Task: estimate the vdW-DF2 result for ordered LiCl0.75Br0.25 (space group Cmmm) (-3% axial strain in the [100] direction).
Answer: calculated min. direct gap 5.521 eV

Task: estimate the DFT (PBE) result for Ga3AlN4 (space group P3m1) (+1.2% shear strain between [0001] and [1-100]).
Answer: calculated min. direct gap 2.299 eV
Experimentally, Ga3AlN4 (alloy, P63mc) has a band gap of 3.95 eV (film, 106 nm, 300 K, spectroscopic ellipsometry).

Task: estimate the HSE06@PBE result for ordered Mg0.875Zn0.125O (space group Cmmm) (-2.25% axial strain in the [100] direction).
Answer: calculated min. direct gap 6.289 eV

Q: What does DFT (PBE) give for SnSi3Ge4 (space group Pmm2)?
A: The calculated min. direct gap is 0.321 eV.

Task: estimate the GW (G₀W₀@PBEsol) result for ScGaO3 (space group R3m).
Answer: calculated min. direct gap 3.456 eV

Q: What does DFT (r2SCAN) give for NaBiS2 (space group R-3m) (+3% uniaxial strain along [11-20], other dimensions held)?
A: The calculated min. direct gap is 1.873 eV.
Measurements on NaBiS2 (alloy, Fm-3m) find a band gap of 1.4 eV (nanostructure, optical absorption).

Q: What does DFT (r2SCAN) give for ordered In0.5Ga0.5N (space group P3m1)?
A: The calculated min. direct gap is 0.662 eV.
In the lab, In0.5Ga0.5N (alloy, wurtzite, P63mc) shows a band gap of 1.75 eV (film, 295 K, optical absorption).

Q: What does DFT (PBEsol) give for SnSi6C7 (space group R3m) (uniaxial strain ∥ [0001]: +2.4%, transverse dimensions constant)?
A: The calculated min. direct gap is 2.054 eV.

Q: What does PBEsol+U give for ZnTe (space group P6_3mc)?
A: The calculated min. direct gap is 1.468 eV.
Experimentally, ZnTe (cubic, F-43m) has a band gap of 2.26 eV (300 K).

Task: estimate the HSE03 result for a sheet of Sb2Te3 (+1.5% in-plane biaxial strain).
Answer: calculated min. direct gap 1.023 eV

Q: What does hybrid DFT (HSE06) give for ferroelectric NbLiO3 (space group R3c) (uniaxial strain ∥ [11-20]: +2.4%, transverse dimensions constant)?
A: The calculated min. direct gap is 4.827 eV.
When unstrained NbLiO3 (R3c) is measured, the smallest direct gap is 3.9 eV (single crystal, 298 K, direct transition).

Q: What does DFT (r2SCAN) give for ZrTi3O8 (space group C222) (+2% uniaxial strain along [001])?
A: The calculated min. direct gap is 2.535 eV.

Task: estimate the HSE06@PBE result for ordered AlP0.5Sb0.5 (space group P3m1) (-0.5% axial strain in the [11-20] direction).
Answer: calculated min. direct gap 0.909 eV

Q: What does PW91 give for α-MnTe (space group P6_3/mmc) (-3% axial strain in the [0001] direction) (remark: doubtful: the gap is so narrow that the bands may be crossed or inverted)?
A: The calculated min. direct gap is 0.411 eV.
Measurements on unstrained MnTe (NiAs type, P63/mmc) find a smallest direct gap of 1.3 eV (approximate).

Task: estimate the DFT (PBEsol) result for TiCa2GeN4 (space group I-4) (ε_biax = -3% in the (001) plane, all other strains zero).
Answer: calculated min. direct gap 3.136 eV

Q: What does HSE06@PBE give for GaAl3N4 (space group P3m1) (-1.5% biaxial strain in the (0001) plane)?
A: The calculated min. direct gap is 4.773 eV.
Experimentally, Al0.75Ga0.25N (alloy, wurtzite, P63mc) has a band gap of 5.25 eV (film, 300 K, deep-UV photoluminescence).

Task: estimate the DFT (PBE) result for ordered K0.8Na0.2Cl (space group R-3m) (biaxial ε∥ = -1.2%, (0001) plane).
Answer: calculated min. direct gap 5.023 eV

Q: What does HSE06@PBE give for a sheet of ordered Sn0.5Ge0.5Bi2Te4?
A: The calculated min. direct gap is 1.286 eV.

Task: estimate the hybrid DFT (HSE06) result for Al2CO (space group P3m1) (at the lattice parameters of Ga2CO).
Answer: calculated min. direct gap 0.232 eV

Task: estimate the optB88-vdW result for NaNbN2 (space group R-3m) (-1% uniaxial strain along [1-100]).
Answer: calculated min. direct gap 1.144 eV

Q: What does DFT (PBEsol) give for GaBP2 (space group P3m1)?
A: The calculated min. direct gap is 0.999 eV.

Q: What does r²SCAN+D3(BJ) give for SbSeI (space group Pnma) (uniaxial strain ∥ [100]: +1%, transverse dimensions constant)?
A: The calculated min. direct gap is 1.651 eV.

Q: What does rVV10 give for ordered W0.25Mo0.75O3 (space group Pm) (+1.5% axial strain in the [100] direction)?
A: The calculated min. direct gap is 2.559 eV.

Task: estimate the HSE06@PBE result for ordered K1.5Li1.5P0.5As0.5 (space group R3m) (ε_biax = +1.6% in the (0001) plane, all other strains zero).
Answer: calculated min. direct gap 1.835 eV

Q: What does GW (G₀W₀@PBE) give for AlScYN3 (space group P3m1)?
A: The calculated min. direct gap is 2.304 eV.

Q: What does PBEsol+D3 give for Al2GaN3 (space group Cm)?
A: The calculated min. direct gap is 3.364 eV.
In experiments on Al2GaN3 (alloy, P63mc), the band gap is 4.87 eV (film, optical transmittance and reflectance).

Q: What does hybrid DFT (HSE06) give for rock-salt MgS (space group Fm-3m)?
A: The calculated min. direct gap is 4.926 eV.

Task: estimate the HSE06@PBE result for RbYS2 (space group R-3m).
Answer: calculated min. direct gap 4.051 eV

Task: estimate the PBE0@PBE result for zinc-blende ZnS (space group F-43m).
Answer: calculated min. direct gap 4.213 eV
In the lab, it shows a band gap of 3.68 eV (zincblende, 300 K).

Q: What does HSE06@PBE give for GeSi2N4 (space group P2_1/m)?
A: The calculated min. direct gap is 5.597 eV.

Task: estimate the r²SCAN+D3(BJ) result for ordered W0.5Mo0.5S1.5Se0.5 (space group Cm) (+2.25% [001]/[010] shear strain).
Answer: calculated min. direct gap 1.748 eV

Task: estimate the DFT (PBEsol) result for SnGeSi4 (space group Imm2) (ε_biax = -2.25% in the (001) plane, all other strains zero).
Answer: calculated min. direct gap 0.204 eV